HSE06@PBE run on Ge5N8Si [Pm] finished: calculated smallest direct gap = 3.736 eV
HSE06 run on MnIn2O4 [Fd-3m], -0.75% biaxial strain in the (001) plane finished: calculated smallest direct gap = 2.124 eV, maximum spin magnetic moment on a single atom = 4.145 Bohr magnetons
HSE06@PBE run on Ge2N4Si [Cc] finished: calculated smallest direct gap = 3.927 eV
PBE0@PBE run on AgLiTaNbO6 [R3], +2% uniaxial strain along [0001], other dimensions held finished: calculated smallest direct gap = 5.099 eV
r²SCAN+rVV10 run on In2Ga2SeTe3 [Fmm2] (remark: doubtful: the gap is so narrow that the bands may be crossed or inverted) finished: calculated smallest direct gap = 0.050 eV
HSEsol run on tetragonal O3PbTi [P4mm] finished: calculated smallest direct gap = 3.816 eV
PBEsol run on T2-MgAl2C2 [P-3m1] finished: calculated smallest direct gap = 2.938 eV
HSE06@PBE run on S2SeZn3 [P3m1], +4.5% biaxial strain in the (0001) plane finished: calculated smallest direct gap = 2.352 eV
PBE run on GeO4Sn [Pmn2_1], -1.6% biaxial strain in the (001) plane finished: calculated smallest direct gap = 0.898 eV
PBE run on AlGaO3 [R-3c] finished: calculated smallest direct gap = 3.103 eV [expt.: AlGaO3 (alloy, R-3c): band gap 6.45 eV (film, XPS energy-loss onset)]
PBE0@PBE run on SnZnS2, sheet finished: calculated smallest direct gap = 3.557 eV
GW (G₀W₀@PBE) run on BiNbO4 [Cmmm] finished: calculated smallest direct gap = 2.082 eV [expt.: BiNbO4 (P-1): optical gap 3.36 eV (at an unstated temperature, by diffuse reflectance, on a polycrystal)]